Simulation summary

[optB88-vdW] Al2NaS3I in Cm, No. 8: computed E_g (direct) = 2.475 eV
[r2SCAN meta-GGA] η-Mn3N2, +3% (001) biaxial strain, out-of-plane dimension fixed: avg. NN distance r_NN = 1.992 angstrom, smallest first-neighbour distance of manganese = 1.934 angstrom, longest Mn–X distance (X = first-shell neighbor) = 2.159 angstrom
[DFT (PBEsol)] Cu4Cs4Te3Se in Cm, No. 8, uniaxially strained by -4.5% along [100]: energy difference ΔE with respect to the unstrained lattice = 4.339 meV/atom, uniaxial tensile stress (negative in compression) = -0.759 GPa
[PET-OMAD-S (machine-learned potential)] AuRb4Br2Cl in P2/m, No. 10: lowest zone-center optical phonon frequency (negative if imaginary) = 28.99 1/cm
[DFT (PBEsol)] CSi13 in R3m, No. 160: elastic stiffness coefficient c33 = 216.9 GPa, elastic stiffness coefficient c44 = 56.28 GPa, ν (Hill average) = 0.249, H_V (empirical estimate) = 8.905 GPa, longitudinal wave velocity of the polycrystalline aggregate = 8.586 km s⁻¹, speed of sound (shear waves, polycrystal) = 4.960 km s⁻¹
[DFT (PBEsol)] InAl3B2Sb6 in P3m1: elastic stiffness coefficient c44 = 24.35 GPa, ν (Hill average) = 0.297, H_V (empirical estimate) = 4.078 GPa, longitudinal wave velocity of the polycrystalline aggregate = 4.297 km s⁻¹, speed of sound (shear waves, polycrystal) = 2.310 km s⁻¹, Debye temperature derived from elastic moduli = 259.5 K
[DFT (PBEsol)] Al2Ga2In3As7 in R3m, No. 160 (remark: without LO-TO splitting): maximum zone-center phonon frequency (no LO-TO splitting) = 364 1/cm
[EV93] LiNa2I3Br6 in C2/m, No. 12: average electron effective mass = 0.45 m₀
[r2SCAN meta-GGA] AuAg3Ca4As4 in Imm2, No. 44, lattice fixed to that of Ca4Ag3AuP4: avg. NN distance r_NN = 2.701 angstrom, average distance from the As site to its 3 nearest neighbors = 2.486 angstrom
[r²SCAN+D3(BJ)] V2WTaS8 in Pmm2, No. 25 (remark: without LO-TO splitting): maximum zone-center phonon frequency (no LO-TO splitting) = 424 1/cm
[r²SCAN+D3(BJ)] AlScCs2Te4 in C2, No. 5: static ε_r = 7.5
[HSE06 hybrid DFT] WNbS2Te2 in P-6m2, No. 187, lattice fixed to that of TiWS2Te2: computed E_gap = 0.00 eV
[DFT-LDA] CdZnSr4P2As2 in Pm, No. 6: heat of formation = -0.89 eV atom⁻¹
[PET-OMAD-S (machine-learned potential)] BN in F-43m, +2.4% uniaxial strain along [001]: lowest zone-center optical phonon frequency (negative if imaginary) = 1003 1/cm
[r²SCAN+D3(BJ)-ATM+SOC] ScCs2Cl5 in P4/mmm, No. 123 (remark: doubtful): direction-averaged hole mass m_h (harmonic mean) = 1.763 m₀
[r²SCAN+D3(BJ)] V4SeS7 in R3m: electronic density of states near the Fermi level (within about 0.4 eV) = 0.459 states/eV per atom, spin polarization around the Fermi energy = 63.90 %, ω_max(Γ) of the simulation cell = 408.1 1/cm, maximum spin magnetic moment on a single atom = 1.091 Bohr magnetons, energy of mixing ΔE_mix (reference states: VSe2 and VS2, both in space group R-3m) = -3.286 meV/atom
[HSE06 hybrid DFT] MgSnF6 in R-3: computed E_gap = 7.70 eV
[TPSS] Si in Ia-3, at 4.5 GPa: average volume per atom = 17.4 A^3/atom [measured: Si (Ia-3) at ambient pressure: volume = 18.26 Å³/atom (diffraction)]
[SOGGA] PdLu in P21/m, No. 11: average volume per atom = 20.2 A^3/atom [measured: PdLu (Pm-3m): volume = 20.04 Å³/atom (diffraction)]
[SCAN+rVV10] AgCo2La in P4/mmm, No. 123 (remark: doubtful: it relaxed to a cell whose proportions differ from the given one's by over 8%): heat of formation = 0.33 eV atom⁻¹
[DFT (PBEsol)] Cd4SSe2Te in P-4m2, No. 115: heat of formation = -0.52 eV atom⁻¹
[WC] AgRhMg4 in P4/mmm, No. 123: electronic density of states near the Fermi level (within about 0.2 eV) = 0.283 states/eV per atom
[r2SCAN meta-GGA] SnPbAuCl7 in P1: heat of formation = -0.96 eV atom⁻¹
[HSE06 hybrid DFT] AuNaC2 in C2/m, No. 12: computed E_gap = 1.78 eV
[DFT-LDA] InScY2N4 in Pmmm, No. 47: average electron effective mass = 0.21 m₀
[HSE06 hybrid DFT] Al3Ru2 in P-3m1, No. 164: computed E_gap = 0.00 eV
[DD-RSH-CAM] alpha-N in Pa-3, No. 205, under 3 GPa pressure: computed E_gap = 13.76 eV [measured: N2 (Pa-3): optical gap = 8.5 eV (film, 6 K, VUV absorption)]
[r²SCAN+rVV10] Ge2Bi2STe4 in R3m, No. 160: lowest zone-center optical phonon frequency (negative if imaginary) = 25.32 1/cm
[DFT (PBEsol)] Mo6NbTi in P4/mmm, No. 123: elastic stiffness coefficient c33 = 437.9 GPa, elastic stiffness coefficient c44 = 80.20 GPa, ν (Hill average) = 0.320, longitudinal wave velocity of the polycrystalline aggregate = 6.314 km s⁻¹, speed of sound (shear waves, polycrystal) = 3.250 km s⁻¹, Debye temperature derived from elastic moduli = 434.5 K
[SCAN] V2RbCsN4 in F-43m, No. 216: average electron effective mass = 0.25 m₀
[r2SCAN meta-GGA] CuAgSr2As2 in P-6m2, No. 187: computed E_gap = 0.21 eV
[HISS] ordered PbSe0.5Te0.5 in P4/nmm, No. 129, ε_biax = +0.8% in the (001) plane: computed E_gap = 0.94 eV [measured: unstrained PbSe0.5Te0.5 (alloy, Fm-3m): band gap = 0.3 eV (300 K, optical gap)]